hcp Ir (P63/mmc); PET-OMAD-S (machine-learned potential); isotropic shear modulus μ (Hill approximation) 178.5 GPa; Hill Young's modulus E_H 459.8 GPa; energy relative to fcc 76.10 meV per atom; Hill-averaged Poisson ratio 0.288; speed of sound (longitudinal, polycrystalline) 5.134 km/s; polycrystalline transverse sound velocity 2.802 km/s [lab value: Ir (Fm-3m): transverse speed of sound = 3.29 km/s (polycrystal); Ir (fcc, Fm-3m): shear modulus = 221 GPa, Young's modulus = 528 GPa, Poisson's ratio = 0.26 (293 K), longitudinal speed of sound = 5380 m/s, or 5.38 km/s (293 K)]
Ta2GeSi3 (C2); r2SCAN; density of states within about 0.2 eV of the Fermi energy 0.248 states/eV per atom; orientationally averaged unscreened plasma frequency 3.893 eV; orientation-averaged ρλ product 21.35 10⁻¹⁶ Ω m²
Cd2Be2S3Se (R3m), -1.5% uniaxial strain along [1-100], other dimensions held; MACE-MPA-0 (machine-learned potential); strain energy E_s 1.386 meV per atom; tension-positive uniaxial stress -1.430 GPa
Ge2 Mg1 Sr1 Zn2 (P-3m1, No. 164), under biaxial strain of -2.4% in the (0001) plane; r2SCAN; computed VBM–CBM gap 0.00 eV
Al4 Hf1 Ni5 (P4/mmm, No. 123); r2SCAN; average volume per atom 12.5 A^3/atom
Y2Fe4Si3Ge (Amm2), +1.2% biaxial strain in the (001) plane; PET-OMat-S (machine-learned potential) (remark: without LO-TO splitting); ω_max(Γ) 409 1/cm
CsIO3 (caesium iodate) (R3m, No. 160); SevenNet-0+D3(BJ) (machine-learned potential); average volume per atom 20.6 A^3/atom [lab value: volume = 20.37 Å³/atom (296 K, diffraction)]
Ru4Ni3PdP4 (P-43m); PBEsol (remark: doubtful); density of states within about 0.4 eV of the Fermi energy 0.526 states/eV per atom
NbCu2 (Immm), on the lattice of NbNi2; LDA; density of states within about 0.2 eV of the Fermi energy 0.627 states/eV per atom; mean magnitude of the group velocity on the Fermi surface 3.784 10⁵ m/s
chalcopyrite magnesium germanium diarsenide; PET-MAD-S 1.6 (machine-learned potential); enthalpy of formation -0.35 eV/atom
β-InSe (P63/mmc), +2% uniaxial strain along [1-100]; rVV10 (remark: without LO-TO splitting); ω_max(Γ) 209 1/cm [lab value: unstrained InSe (P63/mmc): highest zone-centre phonon = 226.7 cm⁻¹ (single crystal, Raman)]
TaPd2 (Cmcm), +1.6% biaxial strain in the (001) plane; PBEsol; lattice parameter a 8.492 Å; lattice constant b 4.806 Å; length of lattice vector c 4.622 Å; crystal density 13.86 g cm⁻³; average nearest-neighbor distance ⟨d_NN⟩ 2.704 Å; shortest bond length from Ta to its first coordination sphere 2.704 Å
ordered In0.75Ga0.25Se0.5S0.5 (R3m, No. 160), at p = 4.5 GPa; HSE06+D3(BJ); average volume per atom 23.2 A^3/atom
C2 Hf2 N1 Zr1 (I4mm, No. 107); AM05; density of states within about 0.2 eV of the Fermi energy 0.211 states/eV per atom
CaLa2Zn3 (P4/mmm); HSE06; average volume per atom 26.7 A^3/atom
C1 N1 Nb1 Ti1 (P4/mmm, No. 123); r2SCAN; average volume per atom 10.5 A^3/atom
ordered Zn0.5Hg0.5Se0.5S0.25Te0.25 (Pm, No. 6); r2SCAN (remark: doubtful: the gap is so narrow that the bands may be inverted); harmonic average of the effective mass of holes over crystal directions 0.095 mₑ
CdAg6Al (P-6m2); PBEsol (remark: without LO-TO splitting); ω_max(Γ) 199 1/cm
Ir4 La4 Ni1 Pd1 (C2/m, No. 12); PBEsol; average volume per atom 20.8 A^3/atom
ordered Cd0.5Hg0.5Te (R3m, No. 160); HSE06; computed direct gap E_g,dir 0.548 eV
CsCl-type PdIn, +1.6% uniaxial strain parallel to [110]; WC; density of states within about 0.2 eV of the Fermi energy 0.368 states/eV per atom; mean magnitude of the group velocity on the Fermi surface 9.576 10⁵ m/s
In3 Ni2 (P-3m1, No. 164), -1.6% uniaxial strain parallel to [11-20]; mBEEF; density of states within about 0.2 eV of the Fermi energy 0.308 states/eV per atom
Cd1 Mg4 O6 Zn1 (P2/m, No. 10); r2SCAN (remark: without LO-TO splitting); ω_max(Γ) 629 1/cm
ordered In0.4Ga0.6Sb (Imm2, No. 44); PET-OMat-S (machine-learned potential); average volume per atom 32.5 A^3/atom